[r²SCAN] orthorhombic tridymite (SiO2) (space group C2221, #20), (110)-oriented surface, 13.1 Å slab: electron affinity = 4.4 eV [experiment: SiO2 (amorphous): electron affinity = 0.9 eV (298 K)]
[optB88-vdW] Pd, (110) thin film, thickness ≈ 8 Å, Ag substituted for the outermost Pd: density of states within about 0.2 eV of the Fermi level = 1.257 states/eV per atom
[GGA-PBEsol] Sb2SSeTe, neutral Te vacancy (3-fold site) in a sheet, 20 atoms/cell (remark: doubtful): electron affinity = 4.6 eV
[LDA] BiBr3 (space group C2/m): calculated band gap = 2.5 eV
[SevenNet-0 (machine-learned potential)] 1T-NiTe2(11-20) surface (space group P-3m1, #164), 3.9 Å slab (remark: doubtful): surface energy = 0.3 J/m²
[r²SCAN] monoclinic ordered Hf0.5Ti0.5O2(100) surface (space group C2/m, #12), 12.1 Å slab (remark: doubtful: it includes the strain energy of another functional's geometry): surface energy = 1.0 J/m²
[LDA] YCI (space group C2/m), sheet, 2 layers: density of states within about 0.2 eV of the Fermi level = 0.298 states/eV per atom
[PBE+D3(BJ)] 1T-TiSe2 (space group P-3m1), P substituting for Se, 5.56% P: density of states within about 0.4 eV of the Fermi level = 0.305 states/eV per atom
[PBE+D3] CuGa2SiN4 (space group P-6m2), neutral N vacancy (next to 3 Cu), 32-atom cell: density of states within about 0.4 eV of the Fermi level = 0.289 states/eV per atom
[MACE-MPA-0 (machine-learned potential)] monoclinic Nb2W3Mo2(001) surface (space group C2/m, #12), 14.0 Å slab: surface energy = 3.6 J/m²
[GGA-PBEsol] hexagonal TiTaSi2 (space group P-6m2, #187): density of states within about 0.4 eV of the Fermi level = 0.495 states/eV per atom
[GGA-PBE] Ta2Nb3N5 (space group C2), (100) surface, 5.2 Å film: electron affinity = 3.2 eV
[LDA] orthorhombic PtSi(010) surface (space group Pnma, #62), 3.6 Å slab: work function = 5.2 eV [experiment: PtSi (Pnma): work function = 5.4 eV (approximate mid-value of reported values)]
[PET-MAD-S 1.6 (machine-learned potential)] tetragonal ordered Si0.5Ge0.25Sn0.25 (space group P-4m2, #115), neutral Si antisite on the Sn site, 32-atom supercell, elemental reference states: defect formation energy = -0.3 eV
[GGA-PBE] orthorhombic Ni3Sn (space group Pmmn, #59): energy of formation = -0.2 eV per atom [experiment: Ni3Sn (P63/mmc): formation enthalpy = -97.3 kJ/mol (298 K)]
[GGA-PBEsol] orthorhombic ordered Ge0.3Si0.7 (space group Imm2, #44): bulk modulus = 87 GPa
[r²SCAN] rock-salt TiN (space group Fm-3m), B substituting for N, 1 in 16: lattice constant a = 4.254 Å, mean distance from the doped site to its 6 nearest neighbours = 2.127 Å, change in volume per atom = 1.030 %
[PET-OMAD-S (machine-learned potential)] Hf5C2N3 (space group R-3m): bulk modulus = 249 GPa
[GGA-PBE] zinc-blende AlAs (space group F-43m), (110) surface, 18.2 Å film: ionization potential = 5.3 eV [experiment: AlAs (F-43m): ionisation energy = 6 eV]
[LDA] rhombohedral HfZrCN (space group R3m, #160), P-for-C substitution, on 1 of 7 sublattice sites (remark: doubtful: it includes the strain energy of another functional's geometry): substitution energy = 1.1 eV
[GGA-PBE] monoclinic CuF2: lattice constant a = 3.356 Å, lattice constant b = 4.690 Å, lattice constant c = 5.398 Å, density = 4.602 g/cm³, mean distance to the nearest neighbour = 1.926 Å, β of the conventional cell = 120.4 ° [experiment: a = 3.294, b = 4.568, c = 5.358 Å (4.2 K, neutron powder diffraction, on the paper's own axes), density = 4.85 g/cm³]
[GGA-PBE] orthorhombic ordered In0.5Ga0.5N(010) surface (space group Pmc21, #26), 5.8 Å slab (remark: doubtful: it includes the strain energy of another functional's geometry): surface energy = 1.4 J/m²
[r²SCAN] trigonal Ga5AlN6 (space group P3m1, #156), Pb-for-Ga substitution (site 5 of 5), on 1 of 20 sublattice sites: lattice constant a = 3.193 Å, lattice constant c = 15.63 Å, mean distance from the doped site to its 4 nearest neighbours = 2.205 Å, change in volume per atom = 2.518 %
[HSE06@PBE] wurtzite GaN (space group P63mc), (10-10) surface, 11.2 Å film: calculated band gap = 2.6 eV [experiment: bulk GaN (P63mc): band gap = 3.39 eV (bulk)]